First-principles data

- molybdenum manganese silicide MoMn2Si (Fm-3m): mBEEF average volume per atom 11.6 Å³/atom
- GeSiSn2 (R3m), under biaxial strain of +1.5% in the (0001) plane: GFN1-xTB (tight binding) average volume per atom 28.3 Å³/atom
- Cd3MgS2Te2 (Pm): PBEsol average volume per atom 28.7 Å³/atom
- cesium cadmium mercury bromide Cs4CdHgBr2 (Amm2): r2SCAN average volume per atom 51.8 Å³/atom
- Sc2O2S (P63/mmc): PBEsol average volume per atom 13.3 Å³/atom [measured: volume = 13.43 Å³/atom (diffraction)]
- Y3AuCu2 (P4/mmm): HSE06 average volume per atom 22.0 Å³/atom
- Cd2STe (Pmn21), pressure: 1.5 GPa: r2SCAN average volume per atom 29.0 Å³/atom
- yttrium lutetium sulfide YLu3S8 (P1): r2SCAN+rVV10 average volume per atom 21.7 Å³/atom
- Mo3Rh intermetallic (Immm): MACE-MPA-0 (machine-learned potential) average volume per atom 15.4 Å³/atom
- HfAl5 intermetallic (Cmmm): vdW-DF-cx average volume per atom 16.9 Å³/atom
- palladium boride Pd2B (Pnnm), under biaxial strain of -3.6% in the (100) plane: PET-MAD-S 1.6 (machine-learned potential) average volume per atom 12.5 Å³/atom [measured: unstrained Pd2B (Pnnm): volume = 12.47 Å³/atom (diffraction)]
- aluminum tantalum oxide Al3TaO7 (C2221): HSE06 average volume per atom 10.0 Å³/atom
- AgOSY (R-3m): PBEsol average volume per atom 16.8 Å³/atom
- Sc3PtIn2 intermetallic (P4/mmm): BLYP average volume per atom 22.2 Å³/atom
- AsK4Na2Sb (P-6m2): SevenNet-l3i5 (machine-learned potential) average volume per atom 35.9 Å³/atom
- beryllium oxide BeO (I4/m): B3LYP average volume per atom 8.0 Å³/atom [measured: BeO (P63mc): volume = 6.90 Å³/atom (diffraction)]
- Zr4V3CrGe4 (C2/m): r2SCAN+rVV10 average volume per atom 16.5 Å³/atom
- tungsten sulfide WS3 (P4/ncc): rev-vdW-DF2 average volume per atom 24.4 Å³/atom
- galena (PbS) (Fm-3m): PBEsol average volume per atom 25.7 Å³/atom [measured: volume = 26.06 Å³/atom (250 K, diffraction)]
- Sc3CoAl3Ge2 (P-62m), +0.5% biaxial strain in the (10-10) plane: r2SCAN+rVV10 average volume per atom 16.8 Å³/atom
- vanadium niobium nitride VNb5N3 (Cm): vdW-DF3-opt2 average volume per atom 12.9 Å³/atom
- GaAl4N5 (Immm): PBEsol average volume per atom 8.5 Å³/atom
- CaF2-type Al2Pt, uniaxial [001] strain of -1.2%: LAK average volume per atom 17.3 Å³/atom [measured: unstrained Al2Pt (Fm-3m): volume = 17.20 Å³/atom (diffraction)]
- AuPt (P-6m2): PBEsol average volume per atom 19.7 Å³/atom